DFT results

Calculations on TaPt$_2$ [I4/mmm, #139] with MACE-MPA-0 (machine-learned potential) yield a formation energy of -0.8 eV per atom.

Calculations on Ca$_2$Pt$_2$In [C2/c, #15] with PET-OMAD-S (machine-learned potential) yield a formation energy of -0.9 eV per atom.

With rev-vdW-DF2, we obtain for VCrRuGa [F-43m, #216] (remark: doubtful: it includes the strain energy of another functional's geometry) a formation energy of -0.2 eV per atom.

Calculations on YAgZrS$_4$ [Imma, #74] with DFT (PBEsol) yield a formation energy of -1.5 eV per atom.

Calculations on Mg$_4$IrRh$_3$ [R-3m, #166] with DFT (r2SCAN) yield a formation energy of -0.4 eV per atom.

With DFT (PBEsol), we obtain for SrCuNiF$_6$ [C2, #5] a formation energy of -2.3 eV per atom.

With DFT-LDA, we obtain for TiNiAl$_2$ [Cmcm, #63] (remark: doubtful: it includes the strain energy of another functional's geometry) a formation energy of -0.5 eV per atom.

Calculations on Na$_4$In$_3$RhSe$_8$ [R-3m, #166] with hybrid DFT (HSE06) yield a formation energy of -0.9 eV per atom.

With hybrid DFT (HSE06), we obtain for Sn$_2$Te$_2$Se [R-3m, #166] (remark: doubtful: it includes the strain energy of another functional's geometry) a formation energy of -0.2 eV per atom.

With SevenNet-0 (machine-learned potential), we obtain for Ag$_2$SnS$_2$Te [Cmc2$_1$, #36] a formation energy of -0.2 eV per atom.

With DFT (r2SCAN), we obtain for Mn$_4$Rh$_4$CoIr$_3$Si$_4$ [P-43m, #215] a formation energy of -0.7 eV per atom.

Calculations on TaPd$_3$ [P6$_3$/mmc, #194] with hybrid DFT (HSE06) (remark: doubtful: it includes the strain energy of another functional's geometry) yield a formation energy of -0.6 eV per atom. When TaPd3 (I4/mmm) is measured, the formation enthalpy is -144.4 kJ/mol (direct synthesis calorimetry at 1473 K).

Calculations on Ba$_2$CaB$_2$Se$_6$ [C2/m, #12] with r2SCAN-L (remark: doubtful: it includes the strain energy of another functional's geometry) yield a formation energy of -1.3 eV per atom.

With r2SCAN+SOC, we obtain for YPtZnAl$_2$ [I4mm, #107] a formation energy of -0.8 eV per atom.

Calculations on Sc$_6$Te$_3$S$_2$ [C2, #5] with optB88-vdW yield a formation energy of -1.4 eV per atom.

Calculations on SrMg$_2$Y [P4/mmm, #123] with r2SCAN+SOC yield a formation energy of -0.1 eV per atom.

Calculations on ScSbSe$_3$ [P2$_1$/m, #11] with rVV10 yield a formation energy of -1.0 eV per atom.

With DFT (r2SCAN), we obtain for In$_4$Ga$_2$ScAlO$_{12}$ [P1, #1] a formation energy of -2.3 eV per atom.

Calculations on AgNCO [P2$_1$/m, #11] with MS0 (remark: doubtful: it includes the strain energy of another functional's geometry) yield a formation energy of -0.2 eV per atom. In experiments on AgNCO (P21/m), the formation enthalpy is -21.2 kcal/mol (cyanate, single crystal).

With r2SCAN+rVV10, we obtain for Nb2CuAl3 [P63/mmc] a formation energy of -0.5 eV per atom.

With hybrid DFT (HSE06), we obtain for strontium gallate (SrGa$_2$O$_4$) [Fd-3m, #227] a formation energy of -2.1 eV per atom.

Calculations on a two-dimensional crystal of CaMgSbI [R-3m, #166] (1-layer) with rMS-RPBEl (remark: doubtful: it includes the strain energy of another functional's geometry) yield a formation energy of -1.1 eV per atom.

With DFT (PBEsol), we obtain for Rb$_4$CdP$_2$ [R-3m, #166] a formation energy of -0.3 eV per atom.

With hybrid DFT (HSE06), we obtain for HfSiC$_2$ [P6$_3$mc, #186] (remark: doubtful: it includes the strain energy of another functional's geometry) a formation energy of -0.1 eV per atom.